At the HSE level, Al5As3Se2S in Pmm2 shows a calculated minimum direct band gap of 2.53 eV, a calculated SOC-corrected band gap of 2.50 eV, a calculated density of 3.48 g/cm³ and an E_compound − E_competing phases of 16 meV per atom.
According to HSE, Ba3SiO5 in I4/mcm, tetragonal has a calculated minimum direct band gap of 5.07 eV, a calculated SOC-corrected band gap of 5.01 eV, a calculated density of 5.76 g/cm³ and an E_compound − E_competing phases of -1 meV per atom.
According to HSE, AgZn2AlS4 in I-4, tetragonal has a calculated minimum direct band gap of 2.96 eV.
According to HSE, Cd4GeS6 in Cc, monoclinic has a calculated minimum direct band gap of 2.43 eV. Experimentally, it has a band gap of 2.49 eV (single crystal, direct, photocurrent quantum yield spectra).
According to HSE, Ba2CaWO6 in I4/m, tetragonal has a calculated minimum direct band gap of 4.38 eV and a calculated SOC-corrected band gap of 4.35 eV. As measured, it has a band gap of 3.6 eV (powder, diffuse reflectance) and an optical gap of 3.6 eV (at room temperature, from the onset of optical absorption).
According to HSE, LiGeBO4 in I-4 has a calculated minimum direct band gap of 7.06 eV and a calculated SOC-corrected band gap of 6.78 eV.
At the HSE level, BiSb3S6 in P2_1/m, monoclinic shows a calculated minimum direct band gap of 1.51 eV.
At the HSE level, ordered Mg0.2Cd0.8Te0.2S0.8 in I-4, tetragonal shows a calculated minimum direct band gap of 2.29 eV.
According to HSE, Ra2CuScO4 in P4/mmm, tetragonal has a calculated minimum direct band gap of 3.76 eV and a calculated SOC-corrected band gap of 3.53 eV.
According to r²SCANh, AgGaTeS in Cc, monoclinic has a calculated minimum direct band gap of 1.66 eV, a calculated SOC-corrected band gap of 1.60 eV, a calculated density of 5.45 g/cm³ and an E_compound − E_competing phases of 30 meV per atom.
According to HSE, LiTaTeO6 in R3, rhombohedral has a calculated minimum direct band gap of 4.67 eV and a calculated SOC-corrected band gap of 4.36 eV.
According to HSE, Ca2ScNbO6 in P2_1/c, monoclinic has a calculated minimum direct band gap of 4.97 eV, a calculated density of 4.29 g/cm³ and an E_compound − E_competing phases of -21 meV per atom.
According to HSE, spinel ZnSc2Se4 has a calculated minimum direct band gap of 1.01 eV. Measurements on ZnSc2Se4 (Fd-3m) find a band gap of 1.33 eV (powder, band-to-band photoluminescence peak).
According to HSE, Ba2GeAs2 in P2_1/c, monoclinic has a calculated minimum direct band gap of 1.18 eV.
According to HSE06+D3, AuSiP in R3m has a calculated minimum direct band gap of 1.43 eV, a calculated density of 7.29 g/cm³ and an E_compound − E_competing phases of -44 meV per atom.
At the HSE level, ZnAl2GeN4 in I-42m, tetragonal shows a calculated minimum direct band gap of 4.25 eV, a calculated density of 4.75 g/cm³ and an E_compound − E_competing phases of 13 meV per atom.